Simulation summary

Q: What does LAK give for hexagonal Pd6GeSi2 (P-62m) (under uniaxial strain of +1.5% in the [11-20] direction, other dimensions fixed)?
A: The density of states within about 0.2 eV of the Fermi energy is 0.243 states/eV per atom.

Task: estimate the LDA result for Co4AlSi (P-6m2).
Answer: density of states within about 0.2 eV of the Fermi energy 1.556 states/eV per atom, spin polarization near E_F -35.12 % and maximum local spin moment 0.494 μB

Task: estimate the r²SCAN result for tetragonal BaCuPbO4 (I4mm).
Answer: density of states within about 0.2 eV of the Fermi energy 0.354 states/eV per atom

Q: What does RPBE give for cubic Li2AgPd (Fm-3m)?
A: The density of states within about 0.2 eV of the Fermi energy is 0.253 states/eV per atom, the modulus of rigidity (Hill average) is 16.42 GPa, the Hill Young's modulus E_H is 44.78 GPa, the elastic stiffness c11 is 59.27 GPa, the elastic stiffness c12 is 52.34 GPa and the elastic stiffness c44 is 39.66 GPa.

Task: estimate the revPBE result for cubic ordered Ta0.25Nb0.75 (Pm-3n) (in the unit cell of TaMo3).
Answer: density of states within about 0.2 eV of the Fermi energy 1.288 states/eV per atom

Q: What does r²SCAN give for 1T-PdTe2 (biaxial ε_∥ = +1.2%, (0001) plane)?
A: The density of states within about 0.2 eV of the Fermi energy is 0.457 states/eV per atom, the average v_F is 6.452 10⁵ m/s, the E(ε) − E(0) is 2.780 meV/atom and the mean biaxial stress (tension positive) is 1.457 GPa.

Task: estimate the r²SCAN result for hexagonal ordered Si0.5Ge0.5 (P63/mmc) (under 2 GPa pressure).
Answer: density of states within about 0.2 eV of the Fermi energy 0.330 states/eV per atom, average v_F 11.89 10⁵ m/s and relative enthalpy (H − H_wurtzite) 394.7 meV/atom

Task: estimate the GGA-PBE result for rhombohedral InGaAsSb (R3m) (biaxial ε_∥ = -3%, (0001) plane).
Answer: density of states within about 0.2 eV of the Fermi energy 0.147 states/eV per atom, E(ε) − E(0) 15.83 meV/atom and mean biaxial stress (tension positive) -2.838 GPa

Q: What does LAK give for Pt2Ge (P63/mmc)?
A: The density of states within about 0.2 eV of the Fermi energy is 0.470 states/eV per atom.

Q: What does GGA-PBEsol give for monoclinic Ni2CuAl3 (Pm) (biaxial ε_∥ = +0.75%, (100) plane)?
A: The density of states within about 0.2 eV of the Fermi energy is 0.409 states/eV per atom, the E(ε) − E(0) is 0.595 meV/atom and the mean biaxial stress (tension positive) is 1.143 GPa.

Task: estimate the LDA result for tetragonal ordered CoGe0.5Si0.5 (P4/mmm).
Answer: density of states within about 0.2 eV of the Fermi energy 0.981 states/eV per atom, average v_F 2.732 10⁵ m/s, spin polarization near E_F -45.69 % and maximum local spin moment 0.483 μB

Q: What does GGA-PBE give for orthorhombic IrMoO5 (Amm2) (biaxial ε_∥ = +1.6%, (001) plane)?
A: The density of states within about 0.2 eV of the Fermi energy is 0.285 states/eV per atom, the E(ε) − E(0) is 10.80 meV/atom and the mean biaxial stress (tension positive) is 7.758 GPa.

Task: estimate the r²SCAN result for tetragonal La4InSnSi4 (P4/m).
Answer: density of states within about 0.2 eV of the Fermi energy 0.433 states/eV per atom

Task: estimate the GGA-PBEsol result for hexagonal Ni6As2P (P-6) (biaxial ε_∥ = +2.25%, (0001) plane) (remark: doubtful: the k-mesh, or the interpolation on it, may be too coarse).
Answer: density of states within about 0.2 eV of the Fermi energy 0.656 states/eV per atom

Task: estimate the vdW-DF result for hexagonal FePtSb (P-62m) (under 2 GPa pressure).
Answer: density of states within about 0.2 eV of the Fermi energy 1.106 states/eV per atom, spin polarization near E_F -60.19 % and maximum local spin moment 2.664 μB

Task: estimate the GGA-PBEsol result for trigonal NiAgIn (P3m1) (in the unit cell of NiCuIn).
Answer: density of states within about 0.2 eV of the Fermi energy 0.418 states/eV per atom

Task: estimate the GGA-PBEsol result for orthorhombic Hf4CN3 (Pmmm).
Answer: density of states within about 0.2 eV of the Fermi energy 0.284 states/eV per atom

Q: What does r2SCAN+rVV10 give for tetragonal KLaFeTaO6 (P4mm) (remark: not the ground state)?
A: The density of states within about 0.2 eV of the Fermi energy is 0.091 states/eV per atom, the spin polarization near E_F is -39.14 % and the maximum local spin moment is 3.769 μB.

Task: estimate the GGA-PBE result for orthorhombic Ir3Co5 (Cmm2).
Answer: density of states within about 0.2 eV of the Fermi energy 1.382 states/eV per atom, spin polarization near E_F -12.12 % and maximum local spin moment 1.484 μB

Task: estimate the GGA-PBE result for tetragonal Li2BC2 (I4/mmm).
Answer: density of states within about 0.2 eV of the Fermi energy 0.292 states/eV per atom

Q: What does RPBE give for millerite (NiS) (R3m) (biaxial ε_∥ = -2%, (0001) plane)?
A: The density of states within about 0.2 eV of the Fermi energy is 0.445 states/eV per atom.

Q: What does GGA-PBE give for orthorhombic Ta2AlGe (Immm)?
A: The density of states within about 0.2 eV of the Fermi energy is 0.482 states/eV per atom and the average v_F is 5.237 10⁵ m/s.

Q: What does GGA-PBE give for cubic Laves phase ScIr2 (+1.6% biaxial (110) strain at constant perpendicular cell length)?
A: The density of states within about 0.2 eV of the Fermi energy is 0.700 states/eV per atom, the E(ε) − E(0) is 12.88 meV/atom and the mean biaxial stress (tension positive) is 7.432 GPa.

Q: What does revTPSS give for rhombohedral PtNi (R-3m)?
A: The density of states within about 0.2 eV of the Fermi energy is 1.152 states/eV per atom, the average v_F is 3.832 10⁵ m/s, the spin polarization near E_F is -61.79 % and the maximum local spin moment is 0.802 μB.
In experiments on Ni0.5Pt0.5 (alloy, Fm-3m), the ordered moment is 0.28 μB (for Ni, magnetic diffuse neutron scattering).